DFT results

compound, space group, case, functional, remark, result, experiment
EuSrSe2, P4/mmm, -, PBE, without LO-TO splitting, highest Γ-point phonon frequency 150 1/cm, -
WHfSbP, Imm2, -2.4% (001) biaxial strain, PET-MAD-S 1.6 (machine-learned potential), -, atomic volume 18.4 Å³/atom, -
CuAg2Sn, Fm-3m, at p = 12 GPa, LDA, doubtful, average v_F 12.92 10⁵ m/s, -
Al4Ni2CoCu, Pmmm, -2% uniaxial deformation along [010], PET-OMat-S (machine-learned potential), -, strain-induced change in total energy 1.235 meV atom⁻¹; uniaxial tensile stress (negative in compression) -1.724 GPa, -
ZnHgMgTe3, P3m1, -, LDA, -, theoretical E_g 0.49 eV, -
wurtzite gallium mononitride, -, -, PBEsol, -, elastic Debye temperature θ_D 619.0 K, Debye temperature = 600 K (298 K)
Si8C7Ge, Pm, "+2.4% strain along [001], no Poisson relaxation", r2SCAN, -, average DOS within approximately ±0.4 eV of the Fermi level 0.068 states/eV per atom; uniaxial tensile stress (negative in compression) 9.929 GPa, -
ordered AlSb0.25As0.75, Amm2, -, r2SCAN, -, harmonic mean of the directional hole effective masses 0.246 m_0, -
Mg5ZnSe6, Cmmm, -, MACE-MPA-0 (machine-learned potential), -, formation energy per atom -1.11 eV atom⁻¹, -
Na2GeO3, Cmc21, "+2.25% biaxial strain in the (001) plane, other dimensions held", PBEsol, -, average nearest-neighbor distance 1.964 angstrom; minimum first-shell distance around O 1.738 angstrom; largest O–ligand distance in the first coordination shell 1.839 angstrom, -
Sn2GeSiO8, C2, -, RPBE, -, theoretical E_g 2.41 eV, -
BiLiTeO6, Imma, -, PBEsol, -, atomic volume 15.5 Å³/atom, -
Ba2SnTiO6, P4/mmm, "-3% biaxial strain in the (001) plane, other dimensions held", PBE, -, average nearest-neighbor distance 2.154 angstrom; minimum first-shell distance around Ba 2.819 angstrom; largest Ba–ligand distance in the first coordination shell 2.905 angstrom, -
In2Ga3PAs4, R3m, -, PBE, -, formation energy per atom -0.27 eV atom⁻¹, -
Co5PtFeMn, Pmmm, -1% uniaxial deformation along [010], PBEsol, -, net spin moment 1.74 μB per atom, -
titanium orthosilicate, I4_1md, -, PBEsol, without LO-TO splitting, highest Γ-point phonon frequency 874 1/cm, -
CrSb, P63/mmc, on the lattice of CrAs, r2SCAN, -, net spin moment 1.19 μB per atom, -
NiCoO2, R-3m, +0.75% biaxial strain in the (0001) plane, PBEsol, -, average v_F 2.320 10⁵ m/s; strain-induced change in total energy 0.899 meV atom⁻¹; half-trace of the in-plane stress tensor (compression negative) 2.358 GPa, -
Cd7SSe2Te4, Cm, +0.8% biaxial strain in the (001) plane, Stillinger-Weber (force field), -, atomic volume 30.9 Å³/atom, -
Nb2Ti2ZrN5, Imm2, -, PET-OMat-S (machine-learned potential), without LO-TO splitting, highest Γ-point phonon frequency 556 1/cm, -
Ni4GeSn, P-6m2, at 2.5 GPa, AM05, -, atomic volume 12.4 Å³/atom, -
GaAl2P3, Cm, +4.5% uniaxial strain along [001], CHGNet 0.3.0 (machine-learned potential), -, strain-induced change in total energy 6.396 meV atom⁻¹; uniaxial tensile stress (negative in compression) 2.330 GPa, -
ordered Hg0.5Zn0.5S, P3m1, -, PET-OMat-S+D3(BJ) (machine-learned potential), -, formation energy per atom -0.50 eV atom⁻¹, -
Sc3Ta3Cd2, P-4m2, -, PBE, -, average DOS within approximately ±0.2 eV of the Fermi level 0.772 states/eV per atom, -
Al3PAsSb, P3m1, -2% uniaxial deformation along [11-20], PET-OMAD-S+D3(BJ) (machine-learned potential), -, strain-induced change in total energy 2.331 meV atom⁻¹; uniaxial tensile stress (negative in compression) -1.595 GPa, -
magnesium fluosilicate, P4/mmm, -, LDA, -, effective mass of electrons 0.78 m_0, -
Be2PbGe2, P4/nmm, "+4.5% strain along [100], no Poisson relaxation", PBEsol, "doubtful: the k-mesh, or the interpolation on it, may be too coarse", average DOS within approximately ±0.2 eV of the Fermi level 0.255 states/eV per atom, -
RhCu3Al8, C2, -1.2% biaxial strain in the (001) plane, LDA, -, average DOS within approximately ±0.4 eV of the Fermi level 0.356 states/eV per atom; strain-induced change in total energy 2.061 meV atom⁻¹; half-trace of the in-plane stress tensor (compression negative) -1.468 GPa, -
Al2Ga3InAs6, C2, -, LDA, -, effective mass of electrons 0.02 m_0, -
chalcopyrite ZnGeAs2, I-42d, -, r2SCAN, -, atomic volume 22.6 Å³/atom, volume = 22.40 Å³/atom (diffraction)
zincblende tin monocarbide, -, at p = 8 GPa, GW (G0W0 from PBE), -, theoretical minimum direct band gap 1.429 eV, -
CuPt-ordered AlGaAs2, R3m, -, GFN1-xTB (tight binding), -, atomic volume 22.8 Å³/atom, -